Computed values

MACE-MPA-0 (machine-learned potential) run on CrMoN2 (P4/mmm, tetragonal) finished: softest optical mode frequency at q = 0 (negative if unstable) = -167.2 cm-1
PBEsol run on Mg3As2 (Pn-3m, cubic), on the lattice of Mg3P2 (remark: without LO-TO splitting) finished: maximum zone-center phonon frequency (no LO-TO splitting) = 390 cm-1
LDA run on Ca2ScTaO6 (P4/mmm, tetragonal) (remark: without LO-TO splitting) finished: maximum zone-center phonon frequency (no LO-TO splitting) = 851 cm-1
PBEsol run on cubic HgF2, at 5 GPa (remark: without LO-TO splitting) finished: maximum zone-center phonon frequency (no LO-TO splitting) = 261 cm-1
PBEsol run on anatase TiO2 (I41/amd), -0.75% biaxial strain in the (001) plane finished: a-axis length = 3.744 Å, cell parameter along the c axis = 9.667 Å, volumetric mass density = 3.914 g cm⁻³, mean NN distance = 1.920 Å, shortest bond length from O to its first coordination sphere = 1.920 Å, longest center-to-vertex distance in the O coordination polyhedron = 1.992 Å; vs lab value: unstrained TiO2 (anatase, I41/amd): a = 3.793, c = 9.512 Å, density = 3.84 g/cm³
LDA run on KGaSiO4 (P63, hexagonal) finished: E_f = -2.7 eV per atom
PBE run on InGaSb2 (P4/mmm, tetragonal) finished: electronic DOS in a window of about ±0.2 eV centered on the Fermi energy = 0.505 states/eV per atom, average band velocity magnitude at E_F = 9.283 10⁵ m/s
PET-OMAD-S (machine-learned potential) run on OsTcO6 (P4/mmm, tetragonal), +1.5% uniaxial strain along [001], other dimensions held finished: E_strained − E_unstrained = 4.916 meV per atom, uniaxial tensile stress (negative in compression) = 7.950 GPa
optB88-vdW run on fluorite IrO2 (Fm-3m, cubic) finished: electronic DOS in a window of about ±0.2 eV centered on the Fermi energy = 0.464 states/eV per atom, average band velocity magnitude at E_F = 4.661 10⁵ m/s, ΔE relative to the rutile structure = 364.9 meV per atom
HSE06@PBE run on wurtzite BAs, -1% biaxial strain in the (0001) plane finished: calculated smallest direct gap = 3.130 eV; vs lab value: unstrained BAs (zinc blende, F-43m): smallest direct gap = 4.12 eV (300 K, spectroscopic ellipsometry)
PBE run on elpasolite Cs2LiYCl6 (Fm-3m, cubic) finished: softest optical mode frequency at q = 0 (negative if unstable) = 43.89 cm-1
PBEsol run on α-CuAlCl4, +1% uniaxial strain along [001] finished: softest optical mode frequency at q = 0 (negative if unstable) = 51.35 cm-1, one-third of the trace of the high-frequency dielectric tensor = 3.175, polarization-averaged long-wavelength refractive index = 1.782, optical birefringence (extraordinary minus ordinary) = 0.050
PBEsol run on NaCrO2 (C2/m, monoclinic), +3% uniaxial strain along [001] finished: longest center-to-vertex distance in the Cr coordination polyhedron = 2.010 Å, average transverse strain = -0.692 %
r²SCAN+D3(BJ) run on RbAgCuBr4 (P4/nmm) finished: electronic DOS in a window of about ±0.4 eV centered on the Fermi energy = 0.195 states/eV per atom
rigid-ion Morse (force field) run on Ca2CuFeO4 (P4/mmm, tetragonal) (remark: doubtful: it relaxed to a cell whose proportions differ from the given one's by over 8%; without LO-TO splitting) finished: maximum zone-center phonon frequency (no LO-TO splitting) = 684 cm-1
PBE run on TaNbAl10 (P312, trigonal), +2.25% biaxial strain in the (0001) plane (remark: doubtful) finished: electronic DOS in a window of about ±0.4 eV centered on the Fermi energy = 0.457 states/eV per atom